Q: What does PET-OMat-S (machine-learned potential) give for V2Pb [I4/mmm, tetragonal] (on the lattice of Ta2Pb) (remark: without LO-TO splitting)?
A: The ω_max(Γ) is 215 1/cm.

Task: estimate the HSE06 result for Hf2TaNbSiGe [C2/c, monoclinic].
Answer: volume per atom 18.0 A^3/atom

Task: estimate the rVV10 result for AgBrCl [P2_1/m, monoclinic] (-1% uniaxial strain along [010]) (remark: without LO-TO splitting).
Answer: ω_max(Γ) 227 1/cm

Q: What does HSE06 give for BaCu2O2 [I4_1/amd, tetragonal] (+1.5% shear strain between [100] and [001])?
A: The minimum optical phonon frequency ω_min at the Γ point (imaginary modes negative) is 59.38 1/cm.

Q: What does r2SCAN give for LaPd2As2 [Fmmm, orthorhombic]?
A: The volume per atom is 19.6 A^3/atom.

Q: What does PBEsol give for BeCdSi2As4 [I-4, tetragonal] (-0.75% uniaxial strain along [001])?
A: The strain energy per atom is 0.284 meV per atom and the tension-positive uniaxial stress is -0.570 GPa.

Q: What does PBEsol give for Ge4C [R3m, rhombohedral] (+3% biaxial strain in the (0001) plane)?
A: The electronic density of states near the Fermi level (within about 0.2 eV) is 0.120 states/eV per atom, the strain energy per atom is 17.60 meV per atom and the mean in-plane stress (negative in compression) is 4.915 GPa.

Task: estimate the PET-OMat-S (machine-learned potential) result for MnFeIr2 [I-4m2].
Answer: C44 220.4 GPa, Hill-averaged Poisson ratio 0.225, aggregate compressional wave velocity V_P 5.634 km/s, S-wave velocity of the polycrystalline material 3.356 km/s and Debye temperature (elastic) 475.4 K

Task: estimate the WC result for Sc3RbCu2O6 [C2/m, monoclinic] (remark: doubtful: it includes the strain energy of another functional's geometry).
Answer: E_form -2.49 eV per atom

Task: estimate the SOGGA11 result for Ni2Pt [P-3m1].
Answer: electronic density of states near the Fermi level (within about 0.4 eV) 1.601 states/eV per atom, spin polarisation in the vicinity of the Fermi level -60.97 % and maximum local spin moment 0.763 Bohr magnetons

Task: estimate the PBEsol0 result for LaAsO4 [I4_1/a, tetragonal].
Answer: computed band-gap energy 7.19 eV

Task: estimate the HSE06 result for AlB3P2Sb2 [Cmm2].
Answer: E_form 0.14 eV per atom

Q: What does EAM (force field) give for AlCu [P6/mmm] (-2.4% uniaxial strain along [1-100]) (remark: without LO-TO splitting)?
A: The ω_max(Γ) is 375 1/cm.

Q: What does HSE03+SOC give for Mo2NbSb [P42/mmc]?
A: The electronic density of states near the Fermi level (within about 0.2 eV) is 0.491 states/eV per atom.

Task: estimate the PBEsol result for BaSBr [Immm].
Answer: E_form -1.93 eV per atom

Task: estimate the rVV10 result for RhO2F6 [P-1, triclinic] (at 8 GPa).
Answer: magnetic moment 0.11 μB/atom

Q: What does N12 give for CuAu [Pmma]?
A: The minimum optical phonon frequency ω_min at the Γ point (imaginary modes negative) is 42.05 1/cm.

Task: estimate the BLYP+D3(BJ) result for ZnCdSSe [Cm] (-1% biaxial strain in the (001) plane).
Answer: strain energy per atom 1.154 meV per atom and mean in-plane stress (negative in compression) -0.755 GPa

Q: What does PET-OMat-S (machine-learned potential) give for Ba2AuSb [Amm2, orthorhombic]?
A: The E_form is -0.88 eV per atom.

Q: What does PBEsol give for YNbO4 [I4_1/amd, tetragonal] (+1.5% shear strain between [100] and [001])?
A: The computed minimum direct energy gap is 4.089 eV.
Experimentally, unstrained YNbO4 (monoclinic fergusonite, C2/c) has a band gap of 4.55 eV (powder, UV-vis diffuse reflectance).

Task: estimate the HSE06+D3(BJ) result for CdI2-type ZrTe2 (+3% uniaxial strain along [1-100]) (remark: without LO-TO splitting).
Answer: ω_max(Γ) 237 1/cm

Q: What does PET-OMat-S (machine-learned potential) give for Nb2Ru2CN [Pm]?
A: The E_form is -0.16 eV per atom.

Q: What does r2SCAN give for Mn2CoGa [F-43m, cubic] (+3.6% biaxial strain in the (001) plane)?
A: The volume per atom is 13.0 A^3/atom.

Task: estimate the rVV10 result for Hf2Sn3S10 [P-3m1].
Answer: C13 13.35 GPa, C33 36.64 GPa, C44 9.31 GPa and Hill-averaged Poisson ratio 0.252